Calculated properties

Formula, Space group, Case, Method, Remark, Mean atomic volume [A^3/atom], lab value
ZrRuFeSn, #216, -, optPBE-vdW, -, 16.3, -
MnAl₂TiO₆, #146, -1% biaxial strain in the (0001) plane, rigid-ion Morse (force field), not the ground state, 9.5, -
zinc-blende SiGe, F-43m, -2.4% uniaxial strain along [001], GFN1-xTB (tight binding), -, 23.0, -
MgCd3O4, Pmmm, +1.5% biaxial strain in the (001) plane, HSE06, -, 12.5, -
tungsten digermanide, #139, -, MS0, -, 14.9, -
CaRh₃Ge₂, #191, -, LDA, -, 16.3, -
Sc₃S₄, #12, -0.75% biaxial strain in the (010) plane, PET-OMat-S (machine-learned potential), -, 20.0, -
In3Te2S2, C2/m, -, PBEsol, -, 27.6, -
zinc metasilicate, #72, -2% uniaxial strain along [001], PET-OMat-S (machine-learned potential), -, 14.4, unstrained ZnSiO3 (C2/c): volume 11.05 Å³/atom (diffraction)
FeTe5, Cmmm, -, SevenNet-0 (machine-learned potential), doubtful: it relaxed to a cell whose proportions differ from the given one's by over 8%, 29.4, -
Nb2Al, I4/mmm, -, HSE06, -, 17.3, -
Ti₃MoN₄, #166, -, PBEsol, -, 9.4, -
ScPt2Cd, P4/mmm, at 10 GPa, TM, -, 16.2, -
aluminum telluride, #44, -, PBEsol, -, 31.3, -
HfFeAl₅, #123, at 5 GPa, BEEF-vdW, -, 15.5, -
silver selenide, #224, -, WC, -, 29.2, "Ag2Se (P212121): volume 19.86 Å³/atom (290 K, diffraction)"
C₈H₉NOS, #2, at 4.5 GPa, HSE06+D3, -, 8.1, "C8H9NOS (P-1) at ambient pressure: volume 10.35 Å³/atom (223 K, diffraction)"
triuranium octaoxide, #65, +2.25% biaxial strain in the (010) plane, CHGNet 0.3.0 (machine-learned potential), -, 15.9, unstrained U3O8 (C222): volume 15.08 Å³/atom (diffraction)
Ca2PbCl6, P-31m, -1.5% biaxial strain in the (0001) plane, rev-vdW-DF2, -, 28.5, -
Co₂MnGa, #123, started as P4/mmm (form 1), LDA, -, 11.0, -
HgZn3SSe3, Cm, -1.2% biaxial strain in the (001) plane, PET-OMat-S (machine-learned potential), -, 24.0, -
NbW₂Mo₃Co₇, #160, -3.6% biaxial strain in the (0001) plane, r²SCAN, -, 12.7, -
ordered Hf₀.₇₅Zr₀.₂₅S₂, #47, -, r²SCAN, -, 20.0, -
PdPtSi₂, #26, -, vdW-DF-C09, -, 15.0, -
La₆BiSbO₆, #8, -, r²SCAN, -, 22.3, -
HfPdCdAl, #216, -, HSE06, -, 17.7, -
B4NP2As, P3m1, at 10 GPa, SG4, -, 10.1, -
FePd₄Pt₄, #12, -, PET-OMat-S (machine-learned potential), -, 15.1, -
AlB2-type TaB2, P6/mmm, -, r²SCAN+rVV10, -, 9.1, volume 8.90 Å³/atom (diffraction)
NaCa2BiO5, Immm, -, PBEsol, -, 15.1, -
V₂Al, #63, -, HSE06, -, 13.7, -
Dy₃Ag₃Si₂Ge, #189, -, PBEsol, -, 19.7, -